Calculated properties

Calculations on Cu3Ga2IrO6 (No. 193) with r²SCAN yield a V/N of 11 Å3/atom.
Calculations on Pt2ZnAl (No. 139) with r²SCAN yield a V/N of 14 Å3/atom.
Calculations on AgMg2InS4 (No. 31) with r²SCAN yield a V/N of 24 Å3/atom.
Calculations on B2CS (No. 26) with r²SCAN yield a V/N of 9 Å3/atom.
Calculations on FeGaN2 (I-42d) with r²SCAN yield a V/N of 11 Å3/atom.
With r²SCAN, we obtain for Ni2RuRe3O11F (No. 51) a V/N of 11 Å3/atom.
Calculations on Ba4Ge3O10 (No. 13) with r²SCAN yield a V/N of 17 Å3/atom.
With HSEsol, we obtain for LiCd5InS7 (No. 6) a V/N of 24 Å3/atom.
Calculations on KAg23YNi7F48 (No. 2) with r²SCAN+U yield a V/N of 14 Å3/atom.
With r²SCAN, we obtain for Hf2Al2PbC3 (No. 166) a V/N of 15 Å3/atom.
Calculations on LaGeBi2 (No. 51) with optB86b-vdW yield a V/N of 30 Å3/atom.
With r²SCAN, we obtain for TlLaSe2 (No. 194) a V/N of 32 Å3/atom.
With HSE06+D3, we obtain for calcium indium sulfide (No. 166) a V/N of 25 Å3/atom. When CaIn2S4 (Fd-3m) is measured, the volume is 22.33 Å³/atom (diffraction).
Calculations on W3Mo3Te8 (R3) with r²SCAN+rVV10 yield a V/N of 26 Å3/atom.
Calculations on ScAl3O6 (No. 33) with HSE yield a V/N of 10 Å3/atom.
With r²SCAN, we obtain for MgGa2GeP4 (No. 7) a V/N of 21 Å3/atom.